Simulation summary

| Compound | Symmetry | System | Method | Remark | Result | measured |
|---|---|---|---|---|---|---|
| GaAl2P2Sb | P3m1 | neutral Ga vacancy, 24-atom cell | PBEsol | - | theoretical widest gap in the density of states around EF 0.393 eV; theoretical energy of the lowest unoccupied state relative to the highest occupied state 0.000 eV | - |
| Be₂GeSiAs₄ | I-4 | neutral silicon vacancy, 40-site supercell | SCAN | - | theoretical widest gap in the density of states around EF 0.417 eV; theoretical energy of the lowest unoccupied state relative to the highest occupied state 0.000 eV | - |
| thorium oxyselenide | P4/nmm | substitutional sulfur impurity at the selenium site, 1 in every 8 substituted | PBE0 | - | theoretical widest gap in the density of states around EF 2.401 eV; theoretical energy of the lowest unoccupied state relative to the highest occupied state 2.401 eV | undoped ThOSe (P4/nmm): band gap 1.65 eV (single crystal, single-crystal optical absorption) |
| CsLi2Cl3 | Cmcm | - | mBJ | - | theoretical widest gap in the density of states around EF 7.834 eV; theoretical energy of the lowest unoccupied state relative to the highest occupied state 7.834 eV | - |
| KH₂PO₃S | Cm | neutral oxygen vacancy (next to 1 H), 32-site supercell | PBE0@PBE | - | theoretical widest gap in the density of states around EF 6.736 eV; theoretical energy of the lowest unoccupied state relative to the highest occupied state 6.736 eV | - |
| Y₂Sc₂InN₅ | Cm | - | SCAN | - | theoretical widest gap in the density of states around EF 1.425 eV; theoretical energy of the lowest unoccupied state relative to the highest occupied state 1.425 eV | - |
| copper tungsten sulfide | - | freestanding sheet | HSE03 | - | theoretical widest gap in the density of states around EF 2.273 eV; theoretical energy of the lowest unoccupied state relative to the highest occupied state 2.273 eV | - |
| ordered Ge₀.₂₅Si₀.₇₅C | P3m1 | neutral germanium vacancy, 32-site supercell | PBEsol0 | doubtful: the moment doesn't fit the electron count, so bands are partly filled on this k-mesh | theoretical widest gap in the density of states around EF 0.323 eV; theoretical energy of the lowest unoccupied state relative to the highest occupied state 0.000 eV; total spin magnetic moment of the cell 1.496 μB; largest local spin magnetic moment μ_spin 0.369 μB | - |